DFT results

We ran r2SCAN+rVV10 on MgCdIn2 [P4/mmm] and found that its calculated Eg is 0.00 eV.

When ZnGe2Se [Pmn2_1] is calculated with HSE06, the calculated Eg is 1.15 eV.

When SnKSb [P6_3mc] is calculated with HSE06, the calculated Eg is 0.76 eV. As measured, SnKSb (P63mc) has a band gap of 0.54 eV (powder, diffuse reflectance).

We ran HSE06 on BeZn3Se4 [R3m] and found that its calculated Eg is 2.83 eV.

When AgSb2As [P4mm] is calculated with r2SCAN, the calculated Eg is 0.00 eV.

We ran PBE0 on Cs2Rb3KTa2O8 [R3] and found that its calculated Eg is 5.67 eV.

We ran HSEsol on BeB2S4 [I-4] and found that its calculated Eg is 3.12 eV.

We ran PBEsol on Mo3VTi4C8 [R-3m] and found that its calculated Eg is 0.00 eV.

We ran HSE06 on GaAl4As5 [R3m] and found that its calculated Eg is 2.06 eV.

We ran HSE06 on Sn2Al7GeSiSb7 [P3m1] and found that its calculated Eg is 0.68 eV.

When W2HgSmO8 [P-1] is calculated with HSE06 (remark: 4f levels left out), the calculated Eg is 3.94 eV.

We ran DD-RSH-CAM with spin-orbit coupling on chalcopyrite magnesium germanium phosphide and found that its calculated Eg is 2.22 eV. Experiment gives MgGeP2 (sphalerite, F-43m) a band gap of 2.0 eV.